Q: What does PBEsol give for tetragonal Fe5Pb2Ge (space group I4/mmm)?
A: The calculated bandgap is 0.0 eV.

Q: What does HSE06 give for tetragonal CaAl2S4 (space group I422) (+1.6% uniaxial strain parallel to [100])?
A: The calculated bandgap is 4.6 eV.
Measurements on CaAl2S4 (Fddd) find an optical gap of 4.83 eV (at 13 K, by optical absorption, on a single crystal).

Task: estimate the r2SCAN result for monoclinic Ni4In2SnSb (space group Pm) (lattice parameters set to Cu4In2SnSb values).
Answer: calculated bandgap 0.0 eV

Task: estimate the HSE06 result for tetragonal MnFeHfSi2 (space group I-4m2) (remark: doubtful: it relaxed to a cell whose proportions differ from the given one's by over 8%).
Answer: calculated bandgap 0.0 eV